Simulation summary

orthorhombic Cu3CoO6 in Cmmm by r2SCAN+U → mean atomic volume 9.8 Å^3/atom
monoclinic Ir4Si5 in P21/m by r2SCAN meta-GGA → mean atomic volume 14.5 Å^3/atom
rhombohedral Ba3Zr2S6 in R-3c by r2SCAN+rVV10 → mean atomic volume 25.4 Å^3/atom
tetragonal Sr2Au4In2Al in I4/mmm by r2SCAN meta-GGA → mean atomic volume 24.1 Å^3/atom
tetragonal Hf3MnRu2 in P4/mmm by r2SCAN meta-GGA → mean atomic volume 16.9 Å^3/atom
LuIn(BO3)2 in R-3 by r2SCAN meta-GGA → mean atomic volume 10.9 Å^3/atom
trigonal KMnNpO6 in P312 by r2SCAN+U → mean atomic volume 15.6 Å^3/atom
rhombohedral RbMnBrCl2 in R-3m by r2SCAN+U+rVV10 → mean atomic volume 28.1 Å^3/atom
orthorhombic Mg3PdPt in Cmcm by r2SCAN meta-GGA → mean atomic volume 16.7 Å^3/atom
tetragonal SrNi4Si6 in I-42m by r2SCAN meta-GGA → mean atomic volume 14.5 Å^3/atom
monoclinic Cs2TlPu3O12 in C2/m by r2SCAN meta-GGA → mean atomic volume 17.9 Å^3/atom
Sr2Rh6As5 in I4/mmm by r2SCAN meta-GGA → mean atomic volume 18.9 Å^3/atom
tetragonal BaCa2LaIr in P4/mmm by r2SCAN meta-GGA → mean atomic volume 37.6 Å^3/atom
rhombohedral Cu8AuSe6 in R-3 by r2SCAN meta-GGA → mean atomic volume 18.2 Å^3/atom
orthorhombic TaIr in Pmma by r2SCAN meta-GGA → mean atomic volume 15.8 Å^3/atom [measured: volume = 15.47 Å³/atom (diffraction)]
hexagonal NbSeS in P-6m2 by r2SCAN+rVV10 → mean atomic volume 20.9 Å^3/atom
monoclinic Cu2AlSeS2 in Cc by r2SCAN meta-GGA → mean atomic volume 19.1 Å^3/atom
tetragonal SrRhPdSi2 in I-4m2 by r2SCAN meta-GGA → mean atomic volume 18.1 Å^3/atom
cubic ZrMn3Rh4 in Im-3m by r2SCAN meta-GGA → mean atomic volume 14.9 Å^3/atom
Y3O3Se in R-3 by r2SCAN meta-GGA → mean atomic volume 18.1 Å^3/atom
Pt5Cu5B2 in F-43m by r2SCAN meta-GGA → mean atomic volume 12.4 Å^3/atom
Ba2InGa4Sn3 in P-4m2 by r2SCAN meta-GGA → mean atomic volume 27.1 Å^3/atom
tetragonal PuOBr (plutonium oxybromide) in P4/nmm by r2SCAN+U → mean atomic volume 22.0 Å^3/atom [measured: volume = 20.41 Å³/atom (diffraction)]
Ba3ScTi2O9 in P-3m1 by r2SCAN meta-GGA → mean atomic volume 13.4 Å^3/atom